First-principles data

gamma-TiAl [P4/mmm]; GGA-PBEsol (remark: without LO-TO splitting); highest-frequency Γ mode without LO–TO splitting 310 cm-1
trigonal C2 Cs2 Pd1 [P-3m1]; GGA-PBEsol; elastic stiffness constant C44 4.20 GPa; highest zone-center phonon frequency of the computed cell 1828 cm-1; Hill-averaged Poisson ratio 0.324
tetragonal Ag1 Ga2 Ti1 [I-4m2]; GGA-PBEsol; θD from elastic constants 323.3 K
Nb [Im-3m], at 6 GPa; GGA-PBEsol; N(E) within ~0.2 eV of EF 1.444 states/eV per atom; ⟨vF⟩ 5.863 10⁵ m/s
cubic ordered HgSe0.75S0.25 [P-43m]; GGA-PBEsol; ρ 7.911 g/cc; average distance from each atom to its closest neighbor 2.600 Å; a-axis lattice constant 6.081 Å; mean nearest-neighbour (NN) distance of sulfur for a coordination number of 4 2.567 Å; mean nearest-neighbour (NN) distance of selenium for a coordination number of 4 2.656 Å
WMoCSi [Pmm2]; r²SCAN; N(E) within ~0.2 eV of EF 0.441 states/eV per atom; ⟨vF⟩ 3.928 10⁵ m/s; free-carrier plasma energy averaged over all directions 4.185 eV; (ρλ)_avg over directions 13.43 10⁻¹⁶ Ω m²
L10 PdZn [P4/mmm]; PET-OMAD-S (machine-learned potential); elastic stiffness constant C44 84.65 GPa; Hill-averaged Poisson ratio 0.330; aggregate compressional wave velocity VP 4.711 km/s; transverse elastic wave velocity in the polycrystal 2.371 km/s; θD from elastic constants 330.8 K
dolomite CaMgC2O6, P = 12 GPa; GGA-PBEsol; V/N 9.6 Å^3/atom [experiment: CaMgC2O6 (R-3) at ambient pressure: volume = 10.72 Å³/atom (diffraction)]
hexagonal Cu1 La1 Si1 [P63/mmc]; GGA-PBEsol; free-carrier plasma energy averaged over all directions 2.484 eV; unscreened plasma energy in the basal plane 2.864 eV; ωp ∥ c 1.453 eV; (ρλ)_avg over directions 33.61 10⁻¹⁶ Ω m²; product of resistivity and electron mean free path in the ab plane 26.84 10⁻¹⁶ Ω m²
copper (Cu); GFN1-xTB (tight binding); V/N 14.0 Å^3/atom [experiment: volume = 11.81 Å³/atom (diffraction)]
cubic magnesium telluride (MgTe) [F-43m]; PET-OMAD-S (machine-learned potential); bulk modulus K 41 GPa
trigonal Mg2 N2 Sr1 [P-3m1]; PBE+D3; theoretical electronic band gap 1.64 eV